Calculated properties

With AMSET without the carriers' screening of phonons (r2SCAN's bands fitted to HSE06's, with spin-orbit coupling), we obtain for Se4 Si1 Zn2 (space group I-4) (temperature: 600, bands: hse06, carriers: holes, doping: 19) a hole mobility at 600 K (AMSET) of 12 cm²/(V s), an AMSET-calculated p-type mobility at 600 K along the axis with the second-highest mobility of 13 cm²/(V s), a ratio of POP to total scattering rate for holes in the pristine crystal at T = 600 K of 94 %, a hole POP scattering rate at 600 K (undoped crystal) of 161.0 per ps, an AMSET-calculated mobility at 600 K for a hole concentration of 10¹⁹ cm⁻³ of 10 cm²/(V s) and an AMSET electrical conductivity at 600 K for a hole concentration of 10¹⁹ cm⁻³ of 16 S/cm.
With r2SCAN, we obtain for Al1 C1 O1 Sc1 (space group R-3m) (temperature: 300) a max. principal κL (300 K, BTE, r2SCAN) of 17.38 W/m-K, a direction-averaged phonon thermal conductivity of the isotopically pure crystal at 300 K from the Boltzmann transport equation with r2SCAN of 17.29 W/m-K, a Γ_4ph/Γ_total of heat-carrying phonons at 300 K (r2SCAN, BTE) of 4.7 %, a Λ50 at 300 K (phonon BTE, r2SCAN) of 65.2 nm, a BTE-calculated LTC along the a axis at 300 K using r2SCAN of 17.38 W/m-K and a b-axis lattice thermal conductivity at 300 K from the Boltzmann transport equation with r2SCAN of 17.38 W/m-K.
With HSE06, we obtain for Ge1 In1 Na1 Se4 (space group I-4) a calculated minimum direct band gap of 2.68 eV.
Calculations on C1 Hf2 Sb1 (space group P63/mmc) with r2SCAN+rVV10 yield a crystallographic density Dx of 11.86 g/cc, an energy relative to the most stable decomposition products of 22 meV per atom, an energy of cohesion of 6.83 eV atom⁻¹ and a total DOS at the Fermi energy of 0.43 per eV per atom.
Calculations on O9 P3 Ti1 (space group Cc) with r2SCAN yield an average volume per atom of 12.7 Å3/atom. In experiments on it, the volume is 12.60 Å³/atom (298 K, diffraction).
With r2SCAN, we obtain for a (105) slab of Ho1 Mg5 Sc4 (space group P4/mmm) a work function φ of 3.73 eV.
With HSE06 with independent particles, we obtain for Ba3 O6 Se1 (space group R-3) an Abbe value based on the HSE06 electronic structure of 43.2, an independent-particle optical dielectric constant from the HSE06 band structure of 3.64 and a HSE06 absorption coefficient at 193 nm of 22.63 per μm.
With r2SCAN, we obtain for Ag2 Al1 Ca1 (space group Pnma) an RMS Fermi velocity vF,rms of 5.26 10⁵ m/s, a plasma frequency along the a axis of 2.23 eV, a plasma frequency along the b axis of 4.21 eV and a plasma energy along the c direction of 3.22 eV.
Calculations on Be1 Cd3 Se4 (space group P-43m) with full matrix elements in PBEsol, on HSE06's bands yield an electron mobility calculated with full electron–phonon matrix elements of 600 cm²/(V s).
Calculations on Se3 Te1 Zn4 (space group R3m) with r2SCAN+rVV10 yield a max. principal κL (300 K, BTE, r2SCAN) of 13.08 W/m-K.
Calculations on In3 Se4 (space group P-43m) with r2SCAN+rVV10 yield a net magnetic moment μ of 0.00 μ_B/atom.
With r2SCAN, we obtain for B2 C2 Ca1 (space group I4/mcm) a net magnetic moment μ of 0.00 μ_B/atom.
Calculations on AlTi3N4 (space group Pm-3m) with r2SCAN with the coupling to phonons yield an electronic heat capacity coefficient calculated with r2SCAN, after any correction for spin-orbit interaction of 12.12 mJ/(mol K²).
Calculations on Ba5LaO6 (space group C2/m) with r2SCAN yield a B0 of 81 GPa.
With r2SCAN+rVV10, we obtain for Y4SbTe3 (space group Pm-3m) an E_f of -1.54 eV atom⁻¹.
Calculations on F6 K2 Ti1 (space group P-3m1) with Boltzmann equation in r2SCAN yield an average phonon linewidth-to-frequency ratio at 300 K from the Boltzmann transport equation with r2SCAN of 8.49 %.
Calculations on a (11-1) slab of Ge1 O6 Si2 (space group C2/c) with r2SCAN yield an E_vac − E_VBM of 8.57 eV.
Calculations on TlBSe3 (space group Cc) with an optimally tuned hybrid with spin-orbit coupling yield a calculated energy gap of 1.73 eV.
With the Boltzmann equation for a metal (on r2SCAN's electron-phonon coupling, with PBEsol's spin-orbit correction), we obtain for Ba3 Pd4 Sb4 (space group C2/m) a r2SCAN electron mean free path at 300 K, including any spin-orbit correction of 4.4 nm, an electron-phonon resistivity ρe-ph at T = 300 K of 67.82 uOhm cm, a r2SCAN resistivity of a square wire of width 8 nm at 300 K, including any spin-orbit correction of 64.1 uOhm cm, a r2SCAN Drude scattering time τ of electrons at 300 K, including any SOC correction of 8.8 fs, a resistivity anisotropy ρ_max/ρ_min (r2SCAN, with any spin-orbit correction) of 2.74 and a r2SCAN electron-phonon resistivity at 300 K in the lowest-resistivity direction, including any SOC correction of 45.91 uOhm cm.
With r2SCAN, we obtain for Mg3Sn (space group P63/mmc) an Ep,mid/Ep,max of the three principal plasma energies of 0.85, an α_sol (flat surface) of 24 %, a visible light transmittance of a film 200 nm thick of 0.00 %, a −ε1/ε2 at 555 nm of 0.90, an optical reflectance for 555 nm light of 76 % and a polarization-dependent reflectance difference (555 nm) of 3 points.
With r2SCAN, we obtain for a (010) slab of Bi2 Ca1 (space group Cmcm) a surface energy of 0.36 J m-2.
Calculations on Al4 C1 O4 (space group Cmc21) with Boltzmann equation in r2SCAN yield a proportion of κL due to wave-like phonon tunnelling at 300 K (Boltzmann equation, r2SCAN) of 1.00 %, a lattice thermal conductivity anisotropy ratio κ_max/κ_min at 300 K (BTE, r2SCAN) of 1.61, a smallest principal value of the lattice thermal conductivity tensor at 300 K from the Boltzmann transport equation with r²SCAN of 37.10 W/m-K, an average phonon linewidth-to-frequency ratio at 300 K from the Boltzmann transport equation with r2SCAN of 0.40 % and a r2SCAN direction-averaged lattice thermal conductivity κL at 300 K of 47.73 W/m-K.
With PBE0, we obtain for K3ScSi2O7 (space group P63/mmc) (remark: without LO-TO splitting) a highest phonon wavenumber at q = 0 (without LO–TO splitting) of 1091 cm⁻¹.
With r2SCAN+U, we obtain for Fe1 La1 O6 Sn1 Sr1 (space group Pc) a largest local moment of 4.01 Bohr magnetons, a μ0M of 0.00 T and an energy advantage of parallel spin alignment over the best alternative arrangement of -25 meV per magnetic atom.